β-MnS (F-43m) / PBE+U / lattice parameter a 5.694 Å; vs experiment: a = 5.611 Å (sphalerite, 298 K, X-ray diffraction)
orthorhombic CeRhAs (Pnma) / revPBE+D3 / lattice parameter a 6.954 Å / lattice parameter b 4.329 Å / lattice parameter c 7.417 Å; vs experiment: a = 7.535, b = 4.308, c = 7.365 Å (on the paper's own axes)
rhombohedral perovskite CsGeBr3 / PBE / lattice parameter a 8.027 Å / lattice parameter c 10.277 Å; vs experiment: a = 7.899, c = 9.998 Å (powder X-ray diffraction)
orthorhombic LaRhO3 / optB86b-vdW / lattice parameter a 5.803 Å / lattice parameter b 7.885 Å / lattice parameter c 5.472 Å; vs experiment: a = 3.94 Å (perovskite, only a listed, on the paper's own axes)
cotunnite-type SrH2 / B3LYP / lattice parameter a 6.423 Å / lattice parameter b 3.868 Å / lattice parameter c 7.360 Å; vs experiment: a = 6.361, b = 3.857, c = 7.303 Å (293 K, diffraction, on the paper's own axes)
TbPO4 (I41/amd) / optB86b-vdW / lattice parameter a 6.931 Å / lattice parameter c 6.066 Å; vs experiment: a = 6.932, c = 6.061 Å (xenotime, single crystal, single-crystal X-ray diffraction)
rock-salt LaN (Fm-3m) / revPBE / lattice parameter a 5.337 Å; vs experiment: a = 5.3 Å (NaCl type)
rhombohedral Na3Sn2ClF6 (R-3c) / r2SCAN / lattice parameter a 5.734 Å / lattice parameter c 42.890 Å; vs experiment: a = 5.741, c = 43.503 Å (296 K, X-ray diffraction)
orthorhombic GeS2 (Fdd2) / HSEsol (remark: it relaxed far from the starting structure) / lattice parameter a 10.909 Å / lattice parameter b 22.503 Å / lattice parameter c 8.050 Å; vs experiment: a = 11.66, b = 22.34, c = 6.86 Å (diffraction, on the paper's own axes)
monoclinic Na2Zn3(SeO3)4 (C2/c) / SCAN / lattice parameter a 12.099 Å / lattice parameter b 6.689 Å / lattice parameter c 14.535 Å / β 90.42 °
orthorhombic GdFeO3 (Pnma) / HSE06+D3 / lattice parameter a 5.570 Å / lattice parameter b 7.608 Å / lattice parameter c 5.303 Å; vs experiment: a = 5.578 Å (powder XRD, on the paper's own axes)
orthorhombic Ba2SmInTe5 (Cmc2_1) / BLYP / lattice parameter a 4.691 Å / lattice parameter b 21.320 Å / lattice parameter c 14.743 Å; vs experiment: a = 4.535, b = 20.151, c = 14.086 Å (153 K, diffraction, on the paper's own axes)
alpha-ThC2 (C2/c) / r2SCAN / lattice parameter a 6.732 Å / lattice parameter b 4.255 Å / lattice parameter c 6.749 Å / β 103.49 °; vs experiment: a = 6.691, b = 4.231, c = 6.744 Å (monoclinic C2/c, powder, on the paper's own axes)
orthorhombic Cd2SnO4 (Pbam) / LDA / lattice parameter a 5.506 Å / lattice parameter b 9.818 Å / lattice parameter c 3.167 Å; vs experiment: a = 5.546, b = 9.888, c = 3.193 Å (diffraction, on the paper's own axes)
monoclinic Zn2MoO4(SeO3) (P2_1) / PBE0 / lattice parameter a 5.144 Å / lattice parameter b 8.505 Å / lattice parameter c 7.323 Å / β 99.19 °
CdI2-type GeI2 / vdW-DF-cx / lattice parameter a 4.199 Å / lattice parameter c 6.841 Å; vs experiment: a = 4.249, c = 6.833 Å (hexagonal, single crystal)